Computed values

HSE03 gives Al₃BN₂As₂ (space group Cm) a mean atomic volume of 13.9 Å3/atom.
DFT-r2SCAN predicts that Bi₂S₂Se (space group Immm) has a mean atomic volume of 30.2 Å3/atom.
DFT-HSE06 predicts that white tin (Sn) has a mean atomic volume of 27.3 Å3/atom. As measured, it has a volume of 27.05 Å³/atom (diffraction).
DFT (LDA) predicts that Pb₂MgSnTe₄ (space group R3m) has a mean atomic volume of 30.2 Å3/atom.
DFT-HSE06 predicts that MoZn₈ (space group I4/mmm) has a mean atomic volume of 14.6 Å3/atom.
r2SCAN-L predicts that Ti₄NbWAl₆ (space group C2/m) has a mean atomic volume of 15.8 Å3/atom.
DFT (LDA) predicts that Na₂ZnSiS₂Se₂ (space group Fmm2) ((010) in-plane biaxial strain of +2.4%) has a mean atomic volume of 23.9 Å3/atom.
DFT-HSE06 predicts that GaAl3P2As2 (space group R3m) has a mean atomic volume of 21.7 Å3/atom.
DFT (LDA) predicts that LiLu₂AuO₂Te₂ (space group P-4m2) has a mean atomic volume of 18.1 Å3/atom.
PET-OMAD-S (machine-learned potential) predicts that Ga₃AlSb₄ (space group P-43m) has a mean atomic volume of 28.7 Å3/atom.
DFT-r2SCAN predicts that Al₄NP₂As (space group Pmm2) (ε_[001] = +1%, uniaxial) has a mean atomic volume of 18.0 Å3/atom.
SevenNet-0 (machine-learned potential) gives ZnNiSb₂ (space group P-3m1) a mean atomic volume of 20.0 Å3/atom.
SevenNet-l3i5 (machine-learned potential) gives WTa₂Mo₃ (space group Cmm2) a mean atomic volume of 16.6 Å3/atom.
N12 predicts that RbK₂LaBr₆ (space group R3) ((0001) in-plane biaxial strain of -1%) has a mean atomic volume of 41.9 Å3/atom.
DFT-HSE06 predicts that CsRb₂NbSe₃Te (space group Cm) (ε_[010] = +2%, uniaxial) has a mean atomic volume of 41.0 Å3/atom.
DFT-PBEsol gives RbMoSeO₆ (space group P312) a mean atomic volume of 15.8 Å3/atom.
rVV10 predicts that PdNO₂F₆ (space group Cmmm) (pressurized to 1.5 GPa) has a mean atomic volume of 12.1 Å3/atom.
DFT-HSE06 gives Cd₄Pt₂InAl (space group P-6m2) a mean atomic volume of 19.5 Å3/atom.
DFT-PBEsol predicts that Y₂ScInN₄ (space group P4/mmm) has a mean atomic volume of 13.2 Å3/atom.
DFT-HSE06 gives Sn₈PbGe (space group P4/m) a mean atomic volume of 26.8 Å3/atom.
DFT-PBEsol predicts that In₃TiAl₂Sb₆ (space group Pmm2) has a mean atomic volume of 32.0 Å3/atom.
DFT-HSE06 gives Ca₄Au₄AsP₃ (space group Fmm2) a mean atomic volume of 21.6 Å3/atom.
optPBE-vdW gives TiCoNiZn (space group F222) a mean atomic volume of 12.5 Å3/atom.
r2SCAN+D3(BJ) gives Sr₂CdO₂ClBr (space group I4mm) a mean atomic volume of 20.5 Å3/atom.